First-principles data

h-holmium manganite | B3LYP (remark: 4f moments left out) | net spin moment 0.27 μB/atom
cubic perovskite thallium manganese chloride (Pm3̄m, no. 221) | optB88-vdW (remark: in its own antiferromagnetic order) | net spin moment 0.00 μB/atom
lanthanum silicide (La₃Si₂) (P4/mbm, no. 127) | AM05 | length of lattice vector a 7.833 Å | c-axis length 4.365 Å; vs experiment: a = 7.87, c = 4.5 Å
chalcopyrite CuInS2 (I-42d), on the r2SCAN structure | HSE06 hybrid DFT | calculated VBM–CBM gap 1.19 eV; vs experiment: band gap = 1.53 eV (bulk)
Bi4Si3O12 (I-43d) | AM05 | compression modulus 56 GPa
LuAg2 (I4/mmm) | MS2 | length of lattice vector a 3.606 Å | c-axis length 9.079 Å; vs experiment: a = 3.628, c = 9.113 Å (MoSi2 type)
α′-gallium(III) sulfide (Cc, no. 9) | PET-OMat, harmonic, on a structure that the potential relaxed and DFT didn't (remark: without LO-TO splitting) | highest Γ-point phonon frequency 388 cm-1; vs experiment: highest zone-centre phonon = 407 cm⁻¹ (powder, Raman scattering)
Cs2 In2 O16 Te6 (P1̄, no. 2) | revPBE | ΔHf -1.14 eV/atom
tetragonal tungsten disilicide | optB88-vdW | volume 13.8 Å³/atom; vs experiment: volume = 13.48 Å³/atom (diffraction)
RhAs3 (Im-3) | DFT (PBEsol) | elastic tensor component C33 246 GPa | elastic tensor component C44 74.2 GPa | elastic tensor component C66 74.2 GPa
chromium(III) oxychloride (Pmmn, no. 59) | PBE0 | compression modulus 27 GPa; vs experiment: bulk modulus = 29 GPa (orthorhombic FeOCl-type layered ambient phase, single crystal, single-crystal x-ray diffraction in diamond anvil cell)
rock-salt samarium monotelluride, 4f states included as valence states | DFT (PBEsol) | volume 32.0 Å³/atom
honeycomb lithium iridate | r2SCAN+rVV10, corrected for spin-orbit coupling | ΔHf -1.59 eV/atom
cerium tritelluride (Cmcm, no. 63) | AM05 | ΔHf -0.96 eV/atom
manganese zinc arsenide (Mn₂ZnAs₂) (P3̄m1, no. 164) | r2SCAN+rVV10 | Mn spin magnetic moment ms 3.92 μ_B
NbCo3 (P63mc) | r2SCAN meta-GGA | ΔHf -0.03 eV/atom; vs experiment: NbCo3 (phase not stated): formation enthalpy = -14.1 kcal/mol (298 K)
niobium pentaiodide (P1̄, no. 2) | optB88-vdW | volume 38.8 Å³/atom; vs experiment: volume = 37.95 Å³/atom (diffraction)
MoPt2-type VPt₂ (Immm, no. 71) | HSE06 hybrid DFT | length of lattice vector a 2.736 Å | unit-cell parameter b 3.849 Å | c-axis length 8.338 Å; vs experiment: a = 2.724 Å (X-ray powder diffraction, on the paper's own axes)
columbite-type calcium metaniobate, based on the r2SCAN crystal structure | G0W0 and the Bethe-Salpeter equation, for the lowest exciton, which may be dark or indirect | calculated Eg,opt 4.62 eV
pyrochlore yttrium dititanate, based on the r2SCAN crystal structure | DD-r2SCANH with spin-orbit coupling | calculated Eg (direct) 4.96 eV
GaBr3 (P21/c) | OFR2 | volume 32.0 Å³/atom; vs experiment: volume = 32.76 Å³/atom (diffraction)
Re2C (P63/mmc) | revPBE+D3 | volume 11.4 Å³/atom
demicheleite-(Br) (BiSBr) (Pnma) | HSE06 hybrid DFT | ΔHf -0.58 eV/atom; vs experiment: formation enthalpy = -168.2 kJ/mol (powder, 298 K, decomposition pressure measurements)
ferberite (FeWO4) (P2/c) | vdW-DF3-opt2 | ΔHf -1.95 eV/atom; vs experiment: formation enthalpy = -274.1 kcal/mol, or -1.981 eV/atom (ferberite)